Computed values

| crystal | symmetry | system | measured | method | remark | result |
|---|---|---|---|---|---|---|
| PdAu2Ag5 | Pbam | neutral Au-on-Pd antisite, 32-atom cell | - | r2SCAN | - | average DOS within approximately ±0.4 eV of the Fermi level 0.281 states/eV per atom |
| intermetallic HfNi6Sn | #123 | - | - | r2SCAN+SOC | doubtful: the average over energy may be far from the value at the Fermi level itself, and can even change the other way | average DOS within approximately ±0.4 eV of the Fermi level 0.568 states/eV per atom |
| scandium bismuth telluride (Sc4BiTe3) | #65 | - | - | PBEsol | - | average DOS within approximately ±0.4 eV of the Fermi level 0.649 states/eV per atom |
| wurtzite-stannite HgCu2SiS4 | - | - | a = 7.592, b = 6.484, c = 6.269 Å (cell quoted from ICSD entry 627928, on the paper's own axes) | r2SCAN | - | lattice parameter a 7.610 Å; lattice parameter b 6.448 Å; lattice constant c 6.266 Å |
| intermetallic Mg3HfPd4(110) surface | #123 | 9.2 Å thick film | - | WC | doubtful: it includes the strain energy of another functional's geometry | surface energy per unit area 1.4 J m-2 |
| nickel indium tin antimonide (Ni6In2SnSb) | #187 | Pt substitutional on Ni (PtNi) (next to 2 In, 6 Ni and 3 Sb), 1 out of 24 | - | HSE06 | - | average DOS within approximately ±0.4 eV of the Fermi level 0.404 states/eV per atom |
| Lu12AsPS8 | #38 | - | - | PBEsol | - | cell volume per atom 20 Å³ per atom |
| ordered Ag2Te0.5Se0.5S2 | #8 | - | - | r2SCAN | - | average DOS within approximately ±0.4 eV of the Fermi level 0.453 states/eV per atom |
| calcium magnesium ruthenium oxide (CaMgRu2O6) | #149 | - | - | LDA | not the ground state | net magnetization 0.0 μ_B/atom |
| chromium iodide (CrI3) | #162 | neutral Cr monovacancy (VCr), supercell of 24 atoms | - | PBEsol+DMFT | - | max. long-lived d moment (PM state) 3.345 μB; largest instantaneous d-shell moment m_inst 3.541 μB |
| scandium chromium oxide (ScCrO4) | #141 | (110) facet, 9.5 Å thick film | - | HSE06 | - | net magnetization 0.2 μ_B/atom |
| Ba2Mg6Ge3 | P31m | neutral N interstitial, 33-atom cell, from the pure elements | - | r2SCAN | - | E_f -1.3 eV |
| intermetallic NbPd2 | - | (110) thin film, ~9 Å thick, outermost Nb replaced by Ta | - | r2SCAN | - | work function φ 4.8 eV |
| titanium chromium nitride (TiCrN) | #129 | (100) facet, 5.9 Å thick film | - | PBEsol | - | work function φ 3.6 eV |
| intermetallic YCu4Ga8 | #12 | - | - | BEEF-vdW | - | average DOS within approximately ±0.4 eV of the Fermi level 0.292 states/eV per atom |
| chalcopyrite CdGeAs2 | - | - | band gap 0.53 eV | WC | doubtful: the k-points may have missed a band edge, or a crossing of bands | calculated maximum bandgap in the neighbourhood of the Fermi energy 0.239 eV; calculated energy of the lowest unoccupied state relative to the highest occupied state 0.239 eV |